We ran LDA on BaMgAgGa (R3m) (remark: doubtful: it includes the strain energy of another functional's geometry) and found that its formation energy is -0.30 eV/atom.

We ran r²SCAN on a neutral Ca antisite on the Au site in trigonal Ca₃Mg₂Au₃ intermetallic (P3̄1m) (supercell size: 48 atoms, reference: pure elements) and found that its defect formation energy is 2.68 eV.

When monoclinic iron ruthenium phosphide FeRu₃P₄ (C2) is calculated with r²SCAN, the N(E) within ~0.4 eV of E_F is 0.423 states/eV per atom, the arithmetic mean of the Voigt and Reuss shear moduli is 49.63 GPa, the Young's modulus (Voigt–Reuss–Hill average) is 137.6 GPa, the maximum phonon frequency at Γ (simulation cell) is 426.4 cm-1, the isotropic Poisson ratio (VRH) is 0.386 and the polycrystalline P-wave velocity is 5.924 km/s.

When a Zr-on-Mn substitution in tetragonal manganese gallium germanide MnGaGe (P4/nmm) (12.5% Zr doping) is calculated with r²SCAN, the N(E) within ~0.4 eV of E_F is 0.453 states/eV per atom, the spin polarisation in the vicinity of the Fermi level is -15.87 %, the net μ_spin per cell is 21.85 Bohr magnetons and the maximum spin magnetic moment on a single atom is 3.409 Bohr magnetons.

We ran r2SCAN+D3(BJ) on Sc2BiSbTe6 (Pm) (remark: doubtful) and found that its electron effective mass m* is 0.89 m₀.

We ran r2SCAN+D4 on a Cu-on-Be substitution in orthorhombic beryllium zinc sulfide BeZn₂S₃ (Imm2) (substitution level 1/5) and found that its net μ_spin per cell is 1 Bohr magnetons and its maximum spin magnetic moment on a single atom is 0.396 Bohr magnetons.

In experiments on CsCo2Se2 (I4/mmm), the ordered moment is 0.52 μB (single crystal, for Co, SQUID-VSM magnetisation). We ran r2SCAN+rVV10 on tetragonal cesium cobalt selenide CsCo₂Se₂ (I4/mmm) and found that its N(E) within ~0.4 eV of E_F is 0.500 states/eV per atom, its spin polarisation in the vicinity of the Fermi level is -55.27 % and its maximum spin magnetic moment on a single atom is 2.222 Bohr magnetons.

When the (010) surface of V3W3Mo2 (Immm) (10.9 Å film) is calculated with r²SCAN, the N(E) within ~0.2 eV of E_F is 0.711 states/eV per atom.

When a Se-on-Br substitution (next to 6 K) in trigonal cesium potassium bromide CsK₂Br₃ (P3̄m1) (substitution level 1/12) is calculated with PET-OMat-S (machine-learned potential), the energy of substitution is 2.78 eV.

When the (010) surface of Ba2CN2I2 (C2/m) (7.1 Å film) is calculated with vdW-DF2 (remark: doubtful: it includes the strain energy of another functional's geometry), the surface energy per unit area is 0.33 J/m^2.

When Ca2WO5 (C2) is calculated with MACE-MPA-0 (machine-learned potential), the atomic volume is 15.5 Å^3/atom.

When a S-on-P substitution (9-fold site) in trigonal ytterbium rhodium phosphide YbRh₆P₄ (P3) (substitution level 1/12) is calculated with PBEsol, the N(E) within ~0.4 eV of E_F is 1.706 states/eV per atom.